DFT results

When trigonal Cr2MnO8 [P-3] is calculated with r2SCAN+rVV10, the bulk elastic modulus is 31 GPa. We ran DFT (r2SCAN) on tetragonal ZnMgSi2P4 [I-4] and found that its bulk elastic modulus is 86 GPa. When tetragonal Be4Te3Se [P-4m2] is calculated with DFT (r2SCAN), the bulk elastic modulus is 63 GPa. When SrZn(CO3)2 [R-3] is calculated with r2SCAN+rVV10, the bulk elastic modulus is 100 GPa. We ran DFT (r2SCAN) on tetragonal IrSc2O6 [P42/mnm] and found that its bulk elastic modulus is 195 GPa. We ran DFT (r2SCAN) on tetragonal Co2FeMn [P4/mmm] and found that its bulk elastic modulus is 205 GPa. We ran DFT (r2SCAN) on Sc2Mn3Ir [C2/m] and found that its bulk elastic modulus is 101 GPa. When SrCu3Sn4O12 [Im-3] is calculated with r2SCAN+U, the bulk elastic modulus is 199 GPa. We ran r2SCAN+rVV10 on rhombohedral Al3Se [R-3m] and found that its bulk elastic modulus is 67 GPa. As measured, AlScO3 (Pnma) has a bulk modulus of 218 GPa (GdFeO3-type perovskite, isothermal, from high-pressure compression). We ran DFT (r2SCAN) on AlScO3 perovskite and found that its bulk elastic modulus is 228 GPa. When Sc4TiNi5 [P4/mmm] is calculated with DFT (r2SCAN), the bulk elastic modulus is 125 GPa. We ran DFT (r2SCAN) on orthorhombic RuGaO4 [Cmmm] and found that its bulk elastic modulus is 198 GPa. When Ti3Pd5 [P4/mmm] is calculated with DFT (r2SCAN), the bulk elastic modulus is 177 GPa. When monoclinic GaBeCuSe3 [Cc] is calculated with r2SCAN+rVV10, the bulk elastic modulus is 75 GPa. We ran DFT (r2SCAN) on tetragonal AgCu8 [I4/mmm] and found that its bulk elastic modulus is 153 GPa. We ran DFT-LDA on Sr3Ni4In4 [I-43m] and found that its bulk elastic modulus is 76 GPa. We ran DFT (r2SCAN) on hexagonal Au5Ba [P6/mmm] and found that its bulk elastic modulus is 92 GPa. When K2MgH4 [I4/mmm] is calculated with DFT (r2SCAN), the bulk elastic modulus is 24 GPa. We ran DFT (r2SCAN) on monoclinic Ta4Ti [C2/m] and found that its bulk elastic modulus is 181 GPa. Measurements on ThTe (Pm-3m) find a bulk modulus of 102 GPa (high-pressure X-ray diffraction). We ran DFT (r2SCAN) on CsCl-type ThTe and found that its bulk elastic modulus is 87 GPa. When MnP-type IrSi is calculated with DFT (PBEsol), the bulk elastic modulus is 234 GPa. When orthorhombic Ti3CSb [Cmcm] is calculated with DFT (r2SCAN), the bulk elastic modulus is 144 GPa. We ran r2SCAN+U on rhombohedral Mn2P3O12 [R-3] and found that its bulk elastic modulus is 73 GPa. We ran DFT (r2SCAN) on trigonal Zn4CdS5 [P3m1] and found that its bulk elastic modulus is 73 GPa. We ran DFT (r2SCAN) on Sc2GeTe4 [C2/m] and found that its bulk elastic modulus is 37 GPa. When Ca6Si6O17(OH)2 [P-1] is calculated with DFT (r2SCAN), the bulk elastic modulus is 78 GPa. We ran r2SCAN+rVV10 on Heusler GaPd2Sc and found that its bulk elastic modulus is 148 GPa. We ran DFT (r2SCAN) on tetragonal Co2SrGe2 [I4/mmm] and found that its bulk elastic modulus is 71 GPa. When tetragonal Al5FeHo [P4/mmm] is calculated with DFT (r2SCAN), the bulk elastic modulus is 92 GPa. When holmium orthoferrite (FeHoO3) is calculated with DFT (r2SCAN), the bulk elastic modulus is 198 GPa. When hexagonal CoMn3Nb2 [P63/mmc] is calculated with DFT (r2SCAN), the bulk elastic modulus is 147 GPa. We ran DFT (r2SCAN) on hexagonal BaLiPO4 [P63] and found that its bulk elastic modulus is 73 GPa.